Pt7Hf6SnS28 [R-3]
functional: MPB, on r²SCAN+rVV10 with the gap of HSE06
least pitch of two waveguides at 1310 nm: 915 nm

Hf2Ti3GeO12 [P-1]
functional: r2SCAN
volume: 10.3 Å³ per atom

Ta3W4GeSi13 [C2]
functional: r²SCAN+rVV10
formation energy: -0.32 eV per atom

MnFeIrSi [P4/nmm]
functional: r2SCAN
remark: the magnetic order is undecided
net magnetic moment: 0.00 μB per atom

SiTeS [I212121]
functional: r²SCAN+rVV10
net magnetic moment: 0.00 μB per atom

Rb3TbF6 [I4/mmm]
functional: at 0 K, the Pockels tensor
largest clamped Pockels coefficient r: 0.00 pm/V
largest clamped n³r over the permittivity along the field: 0.00 pm/V
clamped n³r in the best direction: 0.0 pm/V

Mg3AuGa3 [C2/m]
functional: r2SCAN
volume: 18.9 Å³ per atom

Heusler ScPd2Sn [Fm-3m]
functional: r2SCAN
net magnetic moment: 0.00 μB per atom

ThFe2P2 [P3221]
functional: HSE06
calculated band gap: 0.00 eV

ZnAl2GeN4 [Pmn21], temperature: 300
functional: Boltzmann equation in PET-MAD, on a structure that the potential relaxed and DFT didn't
mean lattice thermal conductivity at 300 K by the Boltzmann equation in a learned potential: 70.30 W/(m K)
lattice thermal conductivity in its best direction at 300 K by the Boltzmann equation in a learned potential: 71.75 W/(m K)
lattice thermal conductivity in its worst direction at 300 K by the Boltzmann equation in a learned potential: 67.46 W/(m K)
ratio of the best direction's lattice thermal conductivity to the worst's at 300 K by the Boltzmann equation in a learned potential: 1.06
mean lattice thermal conductivity with one isotope of each element at 300 K by the Boltzmann equation in a learned potential: 75.54 W/(m K)
mean width of the phonons, as a share of their frequency, at 300 K by the Boltzmann equation in a learned potential: 0.44 %

Ni3Ge [Pmmn], (010) surface, no spin
functional: r2SCAN
surface energy: 1.72 J/m²

TiWIr2Pt2Zn2 (112) [P-4m2]
functional: r2SCAN
work function: 4.89 eV

La2Be2SiO7 [C2/c]
functional: HSE06
net magnetic moment: 0.00 μB per atom

KRhSe2 [R-3m]
functional: an optimally tuned hybrid (PBE-based)
tuned share of exact exchange at short range: 21.6 %
spread of the Wannier function that it's tuned on: 2.77 Å²

LiTbMgWN4 [Pc]
functional: r2SCAN
shear modulus: 27 GPa
Young's modulus: 73 GPa

AlIrO4 [I41md]
functional: r2SCAN
remark: the magnetic order is undecided
net magnetic moment: 0.00 μB per atom

AgMn4O8 [Cm], temperature: 300
functional: Boltzmann equation in the hybrid HSE06
mean width of the phonons, as a share of their frequency, in HSE06 at 300 K: 2.1 %
share of the lattice thermal conductivity that is tunnelling between modes at 300 K by the Boltzmann equation in HSE06: 2.06 %

Cs7TlNi8Cr12O48 [R3]
functional: r²SCAN+U
remark: the magnetic order is undecided
net magnetic moment: 0.00 μB per atom

DyBi2O4I [P4/mmm]
functional: r2SCAN
formation energy: -2.10 eV per atom

ordered In0.5Ga0.5 [P4/mmm]
functional: PBEsol
volume: 21.7 Å³ per atom

ordered LiMg0.5Zn0.5As [P-4m2]
functional: r2SCAN
net magnetic moment: 0.00 μB per atom

AlB2-type HfB2 [P6/mmm]
functional: r²SCAN+rVV10
formation energy: -1.09 eV per atom
experiment: formation enthalpy = -336.6 kJ/mol (hexagonal, 298 K)

LiInSb4 [F222]
functional: r²SCAN+rVV10
bulk modulus: 27 GPa

TiTaIrPtSi2 [Pmm2]
functional: HSE06
formation energy: -0.98 eV per atom

GeSi2O6 [P212121]
functional: r2SCAN
formation energy: -2.57 eV per atom

LaFe6Pd2InSb24 [R-3]
functional: r2SCAN
density: 7.91 g/cm³
cohesive energy: 3.18 eV/atom

B4 magnesium sulphide, temperature: 300, grain: 20
functional: Boltzmann equation in PET-MAD, on a structure that the potential relaxed and DFT didn't
mean lattice thermal conductivity at 300 K by the Boltzmann equation in a learned potential: 40.33 W/(m K)
lattice thermal conductivity in its best direction at 300 K by the Boltzmann equation in a learned potential: 42.05 W/(m K)
lattice thermal conductivity in its worst direction at 300 K by the Boltzmann equation in a learned potential: 39.46 W/(m K)
ratio of the best direction's lattice thermal conductivity to the worst's at 300 K by the Boltzmann equation in a learned potential: 1.07
mean lattice thermal conductivity with one isotope of each element at 300 K by the Boltzmann equation in a learned potential: 42.74 W/(m K)
mean width of the phonons, as a share of their frequency, at 300 K by the Boltzmann equation in a learned potential: 0.62 %

orthorhombic perovskite strontium hafnate [Pnma]
functional: HSE06
formation energy: -3.46 eV per atom
experiment: formation enthalpy = -1784 kJ/mol (298 K, Kubaschewski's thermochemical tables)

LuCuAl4 [I4/mmm]
functional: r2SCAN
formation energy: -0.37 eV per atom

delafossite CuRhO2 [R-3m], temperature: 300
functional: HSE06
lattice thermal conductivity in its best direction at 300 K by the Boltzmann equation in HSE06: 113.09 W/(m K)
mean lattice thermal conductivity with one isotope of each element at 300 K by the Boltzmann equation in HSE06: 112.47 W/(m K)
share of the heat-carrying phonons' scattering that is by four-phonon collisions at 300 K by the Boltzmann equation in HSE06: 14.2 %
free path beyond which half of the heat is carried at 300 K by the Boltzmann equation in HSE06: 135.7 nm
lattice thermal conductivity along a at 300 K by the Boltzmann equation in HSE06: 113.09 W/(m K)
lattice thermal conductivity along b at 300 K by the Boltzmann equation in HSE06: 113.09 W/(m K)

LiHfPtTl [F-43m]
functional: r²SCAN+rVV10
bulk modulus: 139 GPa

V2WO6 [P42/mnm]
functional: r²SCAN+U
formation energy: -2.42 eV per atom